First-principles data

* BeCd$_{3}$S$_{4}$ (space group I-42m): DFT (PBEsol) (remark: without LO-TO splitting) highest phonon wavenumber at q = 0 (without LO–TO splitting) 505 1/cm
* ordered Ga$_{0.25}$Al$_{0.75}$Sb$_{0.75}$As$_{0.25}$ (space group Pmm2), -1.5% equibiaxial strain in (100): DFT (PBEsol) (remark: without LO-TO splitting) highest phonon wavenumber at q = 0 (without LO–TO splitting) 349 1/cm
* dihafnium sulfide (space group P6$_{3}$/mmc): PET-OMAD-S (machine-learned potential) (remark: without LO-TO splitting) highest phonon wavenumber at q = 0 (without LO–TO splitting) 319 1/cm
* Zr4RuCu (space group Cmmm), -0.5% biaxial strain in the (100) plane: PET-OMAD-S (machine-learned potential) (remark: without LO-TO splitting) highest phonon wavenumber at q = 0 (without LO–TO splitting) 222 1/cm
* Zn$_2$MgSeTeS (space group Cm): DFT (PBEsol) (remark: without LO-TO splitting) highest phonon wavenumber at q = 0 (without LO–TO splitting) 352 1/cm
* Sc$_{6}$CuAuIn$_{4}$ (space group I4/mmm), -3% equibiaxial strain in (001): MACE-MPA-0 (machine-learned potential) (remark: without LO-TO splitting) highest phonon wavenumber at q = 0 (without LO–TO splitting) 208 1/cm
* Ba2SrNAs (space group P4/mmm): DFT (PBEsol) (remark: without LO-TO splitting) highest phonon wavenumber at q = 0 (without LO–TO splitting) 164 1/cm
* TiCu$_{3}$S$_{4}$ (space group P-43m): hybrid DFT (HSE06) (remark: without LO-TO splitting) highest phonon wavenumber at q = 0 (without LO–TO splitting) 462 1/cm
* TiNbVW (space group F-43m), +1.5% biaxial strain in the (001) plane, other dimensions held: DFT (r2SCAN) (remark: without LO-TO splitting) highest phonon wavenumber at q = 0 (without LO–TO splitting) 226 1/cm
* RbKS (space group F-43m): DFT (PBEsol) (remark: without LO-TO splitting) highest phonon wavenumber at q = 0 (without LO–TO splitting) 155 1/cm
* Rb$_{2}$YScS$_{4}$ (space group P-3m1): DFT (PBEsol) (remark: without LO-TO splitting) highest phonon wavenumber at q = 0 (without LO–TO splitting) 334 1/cm
* orthorhombic tridymite (silicon(IV) oxide) (space group C222$_{1}$): DFT (PBEsol) (remark: without LO-TO splitting) highest phonon wavenumber at q = 0 (without LO–TO splitting) 1234 1/cm [experiment: SiO2 (rutile (stishovite), P42/mnm): highest zone-centre phonon = 967 cm⁻¹ (Raman scattering)]
* Ga$_{3}$Al$_{3}$Sb$_{5}$As (space group P3m1): DFT (PBEsol) (remark: without LO-TO splitting) highest phonon wavenumber at q = 0 (without LO–TO splitting) 326 1/cm
* IrCuAl$_{2}$ (space group P-6m2): MACE-MPA-0 (machine-learned potential) (remark: without LO-TO splitting) highest phonon wavenumber at q = 0 (without LO–TO splitting) 307 1/cm
* MgCu$_{2}$Ga (space group P4/mmm): DFT (r2SCAN) (remark: without LO-TO splitting) highest phonon wavenumber at q = 0 (without LO–TO splitting) 303 1/cm
* Al2BPAs2 (space group P3m1), at 9 GPa: DFT (r2SCAN) (remark: without LO-TO splitting) highest phonon wavenumber at q = 0 (without LO–TO splitting) 694 1/cm
* LaAgMgAl$_{4}$ (space group P4/mmm), at the lattice parameters of LaAgMgIn$_{4}$: PET-OMAD-S (machine-learned potential) (remark: without LO-TO splitting) highest phonon wavenumber at q = 0 (without LO–TO splitting) 223 1/cm
* beta-cobalt(II) pyroarsenate, under an applied pressure of 5 GPa: hybrid DFT (HSE06) (remark: without LO-TO splitting) highest phonon wavenumber at q = 0 (without LO–TO splitting) 1054 1/cm
* Al2GeO5 (space group Cmcm): DFT (PBEsol) (remark: without LO-TO splitting) highest phonon wavenumber at q = 0 (without LO–TO splitting) 890 1/cm
* TiTaMo$_{6}$ (space group Amm2): DFT (PBEsol) (remark: without LO-TO splitting) highest phonon wavenumber at q = 0 (without LO–TO splitting) 295 1/cm
* CaIn$_{4}$Sb$_{2}$ (space group R-3m): DFT (r2SCAN) (remark: without LO-TO splitting) highest phonon wavenumber at q = 0 (without LO–TO splitting) 174 1/cm
* HfAuAl (space group P-6m2): PET-OMat-S (machine-learned potential) (remark: without LO-TO splitting) highest phonon wavenumber at q = 0 (without LO–TO splitting) 317 1/cm
* Sc2Co3Ga (space group R-3m): DFT (r2SCAN) (remark: without LO-TO splitting) highest phonon wavenumber at q = 0 (without LO–TO splitting) 342 1/cm
* ordered Mg$_{0.2}$Cd$_{0.4}$Hg$_{0.4}$Se (space group I-4m2): HISS (remark: without LO-TO splitting) highest phonon wavenumber at q = 0 (without LO–TO splitting) 303 1/cm